Simulation summary

[DFT (PBE)] cubic RuTe2, +2% biaxial strain in the (001) plane (remark: without LO-TO splitting): highest Γ-point phonon frequency = 215 cm⁻¹; vs observed: unstrained RuTe2 (Pa-3): highest zone-centre phonon 247 cm⁻¹ (single crystal, 80 K, far-infrared reflectance peak)
[PBE+U] Ag3Fe3CrO8 (C2/m): atomic volume = 13.4 Å³/atom
[GFN1-xTB (tight binding)] In4GaAl2P7 (R3m): C44 = 25.67 GPa, Poisson's ratio from the Hill-averaged bulk and shear moduli = 0.319, estimated Vickers hardness (empirical correlation) = 4.297 GPa, polycrystalline longitudinal elastic wave velocity v_l = 5.221 km/s, transverse sound velocity v_t of the polycrystalline aggregate = 2.694 km/s, Debye temperature Θ_D from the average sound velocity = 310.5 K
[DFT (PBE)] Rb2AgCrF6 (Fm-3m), -2% uniaxial strain along [110]: atomic volume = 16.7 Å³/atom
[DFT (PBEsol)] hexagonal InN, -0.75% biaxial strain in the (11-20) plane: cell length a = 3.525 angstrom, unit-cell parameter c = 5.673 angstrom, D_calc = 6.957 g/cm³, mean distance to the closest neighbouring atom = 2.151 angstrom, smallest first-neighbour distance of indium = 2.151 angstrom, largest In–ligand distance in the first coordination shell = 2.159 angstrom; vs observed: unstrained InN (P63mc): a = 3.533, c = 5.693 Å (300 K); unstrained InN (wurtzite, P63mc): density 6.88 g/cm³ (300 K)
[DFT (LDA)] O2-LiCoO2: theoretical VBM–CBM gap = 0.80 eV
[DFT (PBE)] MnGeO4 (Cmmm), +2% biaxial strain in the (001) plane, other dimensions held: magnetic moment = 0.00 μB/atom
[GFN1-xTB (tight binding)] ordered InP0.5As0.5 (P3m1), P3m1 order with 38% unlike pairs: atomic volume = 27.3 Å³/atom
[DFT (r2SCAN)] In4PAs3 (R3m), +2.4% uniaxial strain along [11-20]: unit-cell parameter c = 41.79 angstrom, D_calc = 5.285 g/cm³, mean distance to the closest neighbouring atom = 2.612 angstrom, smallest first-neighbour distance of phosphorus = 2.564 angstrom, largest P–ligand distance in the first coordination shell = 2.620 angstrom, average transverse strain = -0.660 %
[DFT (PBEsol)] Sr2CoTeO6 (I4/m): atomic volume = 12.4 Å³/atom
[PBE+D3(BJ)] InSbSeTe2 (R3m): atomic volume = 28.9 Å³/atom
[DFT (PBEsol)] PbLi6Sc (R-3m), on the lattice of NaLi6Sc: theoretical VBM–CBM gap = 0.00 eV
[GW (G0W0 from LDA)] t-ZrO2, +2.25% shear strain between [110] and [001]: theoretical VBM–CBM gap = 5.76 eV; vs observed: unstrained ZrO2 (tetragonal, P42/nmc): band gap 5.8 eV
[SevenNet-l3i5+D3(BJ) (machine-learned potential)] YAlO3 (R32) (remark: without LO-TO splitting): highest Γ-point phonon frequency = 704 cm⁻¹
[DFT (LDA)] C54 TiGe2: electronic density of states near the Fermi level (within about 0.2 eV) = 0.378 states/eV per atom
[DFT (PBEsol)] CsVI3 (P6_3/mmc), spins alternating (10-10) planes: atomic volume = 37.4 Å³/atom; vs observed: CsVI3 (P63/mmc): volume 38.72 Å³/atom (diffraction)
[r²SCAN+rVV10] AlBP2 (C2/m): electronic density of states near the Fermi level (within about 0.2 eV) = 0.233 states/eV per atom
[PBE+U] Ca3YCrO6 (R-3c): maximum site-projected spin moment = 2.870 μB
[rev-vdW-DF2] FeCoSeTe (Pmm2), -1.5% biaxial strain in the (001) plane: atomic volume = 19.2 Å³/atom
[hybrid DFT (HSE06)] CuH4CoO4 (P-1): theoretical VBM–CBM gap = 3.10 eV
[EAM (force field)] PdNiCuAg (Cm): lowest q = 0 optical phonon frequency ν_opt (minus sign if imaginary) = 89.99 cm⁻¹
[DFT (PBEsol)] anatase-type SnO2 (I4_1/amd), -3% biaxial strain in the (100) plane (remark: without LO-TO splitting): highest Γ-point phonon frequency = 822 cm⁻¹; vs observed: unstrained SnO2 (rutile (cassiterite), P42/mnm): highest zone-centre phonon 773 cm⁻¹ (Raman)
[WC] Co2Ni2GeSi3 (Pm), +2.4% biaxial strain in the (001) plane: theoretical VBM–CBM gap = 0.00 eV
[DFT (r2SCAN)] InGaTe3 (P63/mmc): atomic volume = 32.3 Å³/atom
[DFT (PBEsol)] Ga2ScInO6 (R3), -2% biaxial strain in the (0001) plane: strain perpendicular to the (0001) plane = 1.797 %
[DFT (PBE)] MgO2 (P4_2/mnm): atomic volume = 11.8 Å³/atom
[hybrid DFT (HSE06)] HfTiZr2O8 (P-1), -3% biaxial strain in the (001) plane: theoretical VBM–CBM gap = 4.10 eV
[PW91] IrRh2 (P-3m1): electronic density of states near the Fermi level (within about 0.2 eV) = 1.230 states/eV per atom
[DFT (PBE)] BAl3N4 (Pm): atomic volume = 9.4 Å³/atom
[DFT (r2SCAN)] CrTaO4 (Pmn2_1): magnetic moment = 0.50 μB/atom
[WC] AuAg3In (R3m), +0.75% biaxial strain in the (0001) plane (remark: doubtful): electronic density of states near the Fermi level (within about 0.2 eV) = 0.323 states/eV per atom
[MACE-MPA-0 (machine-learned potential)] La2HgPbSi2 (Imm2) (remark: doubtful: it relaxed to a cell whose proportions differ from the given one's by over 8%): atomic volume = 26.5 Å³/atom